Simulation summary

[HSE03] MgNiClBr3, two-dimensional crystal: maximum local spin moment = 1.587 Bohr magnetons
[DFT (PBEsol)] MgMn4O8 [R-3m, #166], spins alternating (11-20) planes: maximum local spin moment = 3.221 Bohr magnetons, energy relative to the FM-initialized state = -5.74 meV per Mn atom
[DFT (r2SCAN)] SrTlVO4 [P2_12_12_1, #19]: maximum local spin moment = 0.000 Bohr magnetons
[DFT (r2SCAN)] AgCuCoF6 [P42nm]: maximum local spin moment = 2.940 Bohr magnetons
[HSE06+D3(BJ)] hexagonal Gd2O3, -4.5% uniaxial strain along [1-100], other dimensions held: maximum local spin moment = 6.822 Bohr magnetons
[TPSS] MnBi2Te4 [R-3m, #166]: maximum local spin moment = 4.268 Bohr magnetons; vs experimental value: ordered moment 4.04 μB (for Mn, 10 K, neutron powder diffraction)
[optB86b-vdW+U] Fe2OSe [Cmmm, #65], -1% biaxial strain in the (001) plane: maximum local spin moment = 3.475 Bohr magnetons
[DFT (PBEsol)] CdMnS2 [P3m1, #156], on the lattice of CdZnS2: maximum local spin moment = 4.252 Bohr magnetons
[DFT (r2SCAN)] KCr3As5O19 [Cm, #8]: maximum local spin moment = 2.240 Bohr magnetons
[HSEsol] LiFePO4 [I-4, #82], spins ferromagnetic: maximum local spin moment = 3.622 Bohr magnetons; vs experimental value: LiFePO4 (olivine, Pnma): ordered moment 3.8 μB (for Fe, neutron diffraction)
[PBE+U] Na8Cu3V2O10 [Cm]: maximum local spin moment = 1.790 Bohr magnetons
[DFT (LDA)] CeRuPO [P4/nmm, #129], at 15 GPa: maximum local spin moment = 0.180 Bohr magnetons
[DFT (PBE)] Zr11VO24 [Pmm2, #25], +3% biaxial strain in the (001) plane, other dimensions held: maximum local spin moment = 0.729 Bohr magnetons, energy difference ΔE with respect to the unstrained lattice = 31.93 meV/atom, average in-plane stress (σxx + σyy)/2 (tensile > 0) = 13.93 GPa
[PBE+U] LiMnF4 [Pbcn, #60]: maximum local spin moment = 3.860 Bohr magnetons
[DFT (PBEsol)] KCoO2 [Cmme, #67], -1% biaxial strain in the (110) plane: maximum local spin moment = 2.517 Bohr magnetons, energy difference ΔE with respect to the unstrained lattice = 1.579 meV/atom, average in-plane stress (σxx + σyy)/2 (tensile > 0) = -1.621 GPa
[DFT (PBE)] NiBiSbTe4, sheet: maximum local spin moment = 0.873 Bohr magnetons